DFT results

ordered GeS₀.₄Se₀.₄Te₀.₂ [R3̄m] by PBEsol => ΔH_f -0.21 eV atom⁻¹
AgAuTe [Cmcm] by PET-OMat-S (machine-learned potential) (remark: doubtful: it relaxed to a cell whose proportions differ from the given one's by over 8%) => wavenumber of the lowest-lying optical phonon at the Brillouin zone centre (negative if imaginary) 15.67 cm⁻¹
TiSnSe₄, free-standing 2D crystal, both in-plane lattice constants changed by +0.75% by PBE => work function φ 5.87 eV
W2Mo5 [C2/m], -1.5% uniaxial strain along [001] by PBEsol => lattice parameter a 9.465 Å, unit cell dimension b 4.455 Å, c 5.126 Å, ρ_calc 13.08 g/cm3, average nearest-neighbor distance 2.685 Å, minimum distance from Mo to its nearest neighbors 2.683 Å
Ni3AgIn6 [P3m1] by PBEsol => lattice parameter a 4.436 Å, c 10.76 Å, ρ_calc 8.809 g/cm3, average nearest-neighbor distance 2.622 Å, minimum distance from Ag to its nearest neighbors 2.797 Å, longest Ag bond length in the first coordination shell 3.008 Å
MgInAlO₄ [Imma], (001)-plane biaxial strain: -0.75% by r2SCAN => lattice parameter a 5.877 Å, unit cell dimension b 6.081 Å, c 8.658 Å, ρ_calc 4.940 g/cm3, average nearest-neighbor distance 1.971 Å, minimum distance from Al to its nearest neighbors 1.917 Å
GeCSi6 [Cm], -1.2% biaxial strain in the (100) plane by r2SCAN => longest Si bond length in the first coordination shell 2.432 Å, strain perpendicular to the (100) plane 0.593 %
RbInZr2O6 [I-42m], at 4 GPa by HSE06@PBE => computed energy band gap 3.26 eV
CdIn₂SnO₆ [P3̄m1] by r2SCAN+D3(BJ) => ρ_calc 6.935 g/cm3, average nearest-neighbor distance 2.112 Å, lattice parameter a 3.560 Å, c 12.15 Å, ⟨d⟩ from the In site to its 4 NNs 2.100 Å
ordered In₀.₅Ga₀.₅As₀.₅Sb₀.₅ [R3m] by PBE+D3 (remark: doubtful: it includes the strain energy of another functional's geometry) => ΔH_f -0.14 eV atom⁻¹
Ga₂AsCl [Pmn2₁], (001)-plane biaxial strain: -1% by PBEsol => V/N 25.7 Å^3/atom
In₂GaYN₄ [Cm] by PBE => hole effective mass (harmonic mean over directions) 1.516 m_e
GaAlNP [P3m1] by PET-OMat-S (machine-learned potential) => modulus of rigidity (Hill average) 52.03 GPa, Young's modulus (Voigt–Reuss–Hill average) 132.7 GPa, C11 163.2 GPa, C12 54.45 GPa, C13 56.03 GPa, C33 238.7 GPa
GaS, free-standing 2D crystal by PBE => electron affinity χ 3.93 eV
WS₂ [P6₃/mmc], (0001)-plane biaxial strain: +1.5% by PBE+D3(BJ) => lattice parameter a 3.201 Å, c 12.08 Å, ρ_calc 7.678 g/cm3, average nearest-neighbor distance 2.417 Å, minimum distance from S to its nearest neighbors 2.417 Å, longest S bond length in the first coordination shell 2.417 Å; vs lab value: unstrained WS2 (2H, P63/mmc): a = 3.154 Å; unstrained WS2 (P63/mmc): density = 7.73 g/cm³
BaCrSb₂ [I4/mmm] by LAK => DOS near E_F (about ±0.2 eV) 0.644 states/eV per atom, maximum site-projected spin moment 3.723 Bohr magnetons
Ni2SiO4 [Fd-3m], spins alternating (001) planes by PBE+U => maximum site-projected spin moment 1.720 Bohr magnetons; vs lab value: Ni2SiO4 (Pnma): ordered moment = 2.03 μB (for Ni, 2 K, neutron powder diffraction)
SrHfTa2O8 [Cm], -0.75% biaxial strain in the (001) plane by PBEsol => conduction-band effective mass 0.95 m_e
ordered AgTa₀.₅Nb₀.₅O₃ [P4/m] by PBEsol => hole effective mass (harmonic mean over directions) 0.693 m_e
MnRh₆Co [P6̄m2], uniaxial [11̄00] strain of -2.4% by PBE => magnetization M 0.04 μB/atom
Li₂NiZrO₄ [C2/m] by PBE => minimum distance from Ni to its nearest neighbors 2.131 Å, longest Ni bond length in the first coordination shell 2.131 Å
HfNiGeSi [Pm] by PBE => V/N 15.8 Å^3/atom
MnFeCoNi [Pmm2], -0.8% biaxial strain in the (001) plane by PBEsol => V/N 10.2 Å^3/atom
ordered Sn₀.₃Si₀.₇ [Imm2] by PBEsol (remark: doubtful: the gap is so narrow that the bands may be inverted) => conduction-band effective mass 0.26 m_e
laurite (RuS₂) by WC => computed energy band gap 0.69 eV; vs lab value: band gap = 1.4 eV (laurite, approximate value)
Au₃Ag₂ [P4/mmm] by SCAN => DOS near E_F (about ±0.2 eV) 0.258 states/eV per atom
safflorite (CoAs₂) [Pnnm], uniaxial [100] strain of +2% by PET-OMAD-S (machine-learned potential) => E(ε) − E(0) 2.946 meV/atom, uniaxial stress (+ tensile, − compressive) 3.180 GPa
ordered GaSe₀.₇₅S₀.₂₅ [P3m1] by PBE+D3(BJ) => V/N 24.0 Å^3/atom
CuAu-ordered Al₀.₅Ga₀.₅As by LDA => V/N 22.3 Å^3/atom
CeLaFe₂Ge₂ [P4mm] by PET-OMat-S (machine-learned potential) (remark: without LO-TO splitting) => highest Γ-point phonon frequency 260 cm⁻¹
ordered GaP₀.₅Sb₀.₅ [P3m1], (0001)-plane biaxial strain: +1% by PBE => DOS near E_F (about ±0.2 eV) 0.060 states/eV per atom, E(ε) − E(0) 1.841 meV/atom, mean biaxial stress (tension positive) 1.250 GPa
Cs₂YAsSe [P6̄m2], uniaxial [112̄0] strain of +0.8% by PBEsol => average strain perpendicular to the loading direction -0.413 %